Within r²SCAN, ScZr$_3$Sb$_2$ (I4mm, tetragonal) is found to have a bulk modulus of 98 GPa.
Cu$_{10}$Hg$_3$Zn$_2$Sn$_5$S$_{20}$ (C2, monoclinic) was studied in r²SCAN, where its bulk modulus equals 74 GPa.
Ag$_2$HgGeTe$_4$ (I-4, tetragonal) was studied in r²SCAN, where its bulk modulus equals 43 GPa.
Within r²SCAN+rVV10, Ni$_2$Ir (Immm, orthorhombic) is found to have a bulk modulus of 259 GPa.
Within r²SCAN, Mn3Co4Ga (Imm2) is found to have a bulk modulus of 140 GPa.
Within r²SCAN, Ti$_{15}$CrSi$_{16}$ (Cm, monoclinic) is found to have a bulk modulus of 149 GPa.
Within r²SCAN, Nb$_4$O$_5$ (Cmmm, orthorhombic) is found to have a bulk modulus of 229 GPa.
Within r²SCAN+rVV10, Cu2HgSiSeS3 (Pmn21) is found to have a bulk modulus of 80 GPa.
Within r²SCAN+rVV10, PaOs3 (Pm-3m) is found to have a bulk modulus of 286 GPa.
Within r²SCAN, Ni$_7$GeSi$_{16}$ (Fm-3m, cubic) is found to have a bulk modulus of 147 GPa.
Rb$_2$ZrTe$_3$O$_{12}$ (R-3m, rhombohedral) was studied in r²SCAN, where its bulk modulus equals 117 GPa.
Within r²SCAN, Nb$_5$Ga (Cmmm, orthorhombic) is found to have a bulk modulus of 171 GPa.
Within r²SCAN+rVV10, Sc$_3$Mg$_3$In$_2$ (P4/mmm, tetragonal) is found to have a bulk modulus of 57 GPa.
Within r²SCAN, TaNi (R-3m, rhombohedral) is found to have a bulk modulus of 230 GPa.
Within GGA-PBEsol, Zr31TiN32 (Pm-3m) is found to have a bulk modulus of 271 GPa.
MgNi$_3$Si$_2$ (C2/m, monoclinic) was studied in r²SCAN, where its bulk modulus equals 148 GPa.
barium magnesium orthosilicate (BaMgSiO$_4$) (P6$_3$, hexagonal) was studied in r²SCAN, where its bulk modulus equals 78 GPa.
Within r²SCAN, MgTa$_2$Ru$_3$ (P-3m1, trigonal) is found to have a bulk modulus of 236 GPa.
Cs12PdIr3F28 (Immm) was studied in r²SCAN, where its bulk modulus equals 25 GPa.
TiAl2 (Cmmm) was studied in r²SCAN, where its bulk modulus equals 118 GPa.
Co$_4$Pd$_3$ (R-3m, rhombohedral) was studied in r²SCAN, where its bulk modulus equals 195 GPa.
Sm3TmO6 (R-3) was studied in r²SCAN+rVV10, where its bulk modulus equals 150 GPa.
Ti$_3$NbIn$_2$N$_2$ (P3m1, trigonal) was studied in LDA, where its bulk modulus equals 167 GPa.
CrGe8As7Te20 (Cm) was studied in r²SCAN+rVV10, where its bulk modulus equals 36 GPa.
Within r²SCAN+rVV10, YZr$_4$N$_6$ (Cmcm, orthorhombic) is found to have a bulk modulus of 221 GPa.
ZnHf3N2 (P63/mmc) was studied in r²SCAN, where its bulk modulus equals 182 GPa.
Experimentally, SnO2 (Pbcn) has a bulk modulus of 208 GPa (powder, X-ray diffraction in a diamond anvil cell). Within r²SCAN, α-PbO2-type SnO2 (Pbcn) is found to have a bulk modulus of 200 GPa.
FeCoB (Ima2) was studied in r²SCAN, where its bulk modulus equals 259 GPa.
Within r²SCAN, nickel trifluoride (NiF$_3$) (R-3, rhombohedral) is found to have a bulk modulus of 60 GPa.
Sr$_7$Cu$_{16}$FeO$_{24}$ (Cm, monoclinic) was studied in r²SCAN+U, where its bulk modulus equals 100 GPa.
YMg$_2$Ga$_4$ (Immm, orthorhombic) was studied in r²SCAN, where its bulk modulus equals 66 GPa.
Hg4MnIn2Te8 (I-4m2) was studied in r²SCAN+rVV10, where its bulk modulus equals 35 GPa.